Computed values

compound & symmetry & case & method & remark & cell volume per atom [A^3/atom] & expt. \\
\hline
C8H26Al2N4 & P-1 & - & rVV10 & doubtful: the cell isn't fully relaxed & 8.2 & - \\
Ni4SiGe3 & Pm & +3% biaxial strain in the (010) plane & PBEsol & - & 13.0 & - \\
RbMgAuTe2 & I-4m2 & - & PET-MAD-S 1.6 (machine-learned potential) & - & 31.1 & - \\
alpha-Sr$_2$VO$_4$ & I4/mmm, tetragonal & -0.75% equibiaxial strain in (001) & r2SCAN & - & 13.0 & unstrained Sr2VO4 (I4/mmm): volume 13.22 Å³/atom (diffraction) \\
MgAuSb & F$\bar{4}$3m, cubic & +1% equibiaxial strain in (001) & HSE06 & - & 22.7 & - \\
Ga$_4$Al$_2$N$_5$As & Cm, monoclinic & - & PET-OMAD-S (machine-learned potential) & - & 12.6 & - \\
RaAs2O6 & P-31m & - & HSE06 & - & 14.0 & - \\
TiAl2 & I41/amd & at 5 GPa & SOGGA & - & 14.9 & TiAl2 (Cmmm) at ambient pressure: volume 16.09 Å³/atom (diffraction) \\
Sn$_7$Si$_2$C$_3$ & P3m1, trigonal & - & r2SCAN & - & 21.5 & - \\
Ni2Ge & P4/nmm & - & PBEsol & - & 12.0 & - \\
MgZrNi$_2$ & Fm$\bar{3}$m, cubic & - & EAM (force field) & - & 16.0 & - \\
hexagonal barium titanium selenide & - & - & LDA & - & 23.9 & - \\
In$_2$GaTeSe$_2$ & Cm, monoclinic & -1% [100] uniaxial strain & HSE06+D3 & - & 30.9 & - \\
C$_7$H$_7$IN$_2$Te & P$\bar{1}$, triclinic & at a pressure of 2 GPa & HSE06+D3 & - & 12.1 & - \\
C$_2$H$_{12}$B$_2$N$_2$ & P2$_1$/c, monoclinic & - & HSE06+D3 & doubtful: two programs disagree under rVV10 & 7.2 & volume 7.55 Å³/atom (100 K, diffraction) \\
ZrV$_2$S & Cmcm, orthorhombic & - & HSE06 & - & 14.5 & - \\
PTlF$_6$ & R$\bar{3}$, rhombohedral & - & PBEsol & - & 21.3 & PTlF6 (Pa-3): volume 15.64 Å³/atom (diffraction) \\
Al$_3$B$_5$N$_5$Sb$_3$ & P3m1, trigonal & - & r2SCAN+rVV10 & - & 12.1 & - \\
BeTl$_2$TiTe$_4$ & Fmm2, orthorhombic & - & PBEsol & - & 28.3 & - \\
MgAu$_2$SnS$_4$ & P$\bar{4}$2m, tetragonal & - & OFR2 & - & 23.1 & - \\
SrCaCo4C4 & I422 & - & r2SCAN+rVV10 & - & 14.9 & - \\
Pd3Pt2Fe3 & R-3m & - & MACE-MPA-0 (machine-learned potential) & not the ground state & 14.6 & - \\
YAu$_2$Al$_2$ & I4/mmm, tetragonal & - & PBEsol & - & 19.3 & - \\
CsRbMgH$_4$ & Cmcm, orthorhombic & - & PET-OMat-S (machine-learned potential) & - & 19.1 & - \\